Computed values

mBJ predicts that Al₂CsRbS₄ (space group C2, monoclinic) (-3% axial strain along [010] at fixed cross-section) has a theoretical band gap of 5.22 eV.

HSE06 gives Ca₃Sn₂Zn (space group P4/mmm, tetragonal) a theoretical band gap of 0.00 eV.

HISS+SOC predicts that NbPt₃S₈ (space group P3̄m1, trigonal) has a theoretical band gap of 0.00 eV.

DD-r2SCANH predicts that CaHgO2 (space group R-3m) (+1.5% uniaxial strain along [11-20]) has a theoretical band gap of 4.79 eV.

optB86b-vdW gives CaNZn (space group P4₂/mmc, tetragonal) a theoretical band gap of 0.00 eV.

PBE0 predicts that AgBr₄CoCu (space group I4̄, tetragonal) has a theoretical band gap of 3.79 eV.

HSE06 predicts that C₃MoNbTa (space group P3̄m1, trigonal) has a theoretical band gap of 0.00 eV.

PBEsol gives In₃S₆Sc₂Y (space group C2/m, monoclinic) a theoretical band gap of 0.45 eV.

r2SCAN gives AgCuZn₄ (space group C2/m, monoclinic) a theoretical band gap of 0.00 eV.

In experiments on Ge0.2Si0.8 (alloy, amorphous), the optical gap is 1.62 eV (film, hydrogenated (a-Si1-xGex:H), glow discharge). DD-PBE0 predicts that ordered Ge₀.₂Si₀.₈ (space group I4̄m2, tetragonal) (under 1.5 GPa pressure) has a theoretical band gap of 0.89 eV.

HSE06 gives ScPtF6 (space group P-1) a theoretical band gap of 0.00 eV.

Experiment gives unstrained Hf3N4 (I-43d) a band gap of 2.05 eV (soft X-ray absorption and emission spectroscopy). LC-ωPBE gives c-Hf₃N₄ (uniaxial [110] strain of -3%) a theoretical band gap of 6.69 eV.

Experiment gives unstrained Ga0.5In0.5Sb (alloy, F-43m) a band gap of 0.34 eV. HSE06 predicts that InGaSb2 (space group P-4m2) (+3.6% shear strain between [110] and [001]) has a theoretical band gap of 0.27 eV.

rSCAN gives Cu₂Sc (space group P6/mmm, hexagonal) a theoretical band gap of 0.00 eV.

PBEsol gives MgPb₂SSe₂ (space group Imm2, orthorhombic) (uniaxial [100] strain of +0.75%) a theoretical band gap of 0.47 eV.

HSE06 predicts that Au₃Sb (space group I4/mmm, tetragonal) has a theoretical band gap of 0.00 eV.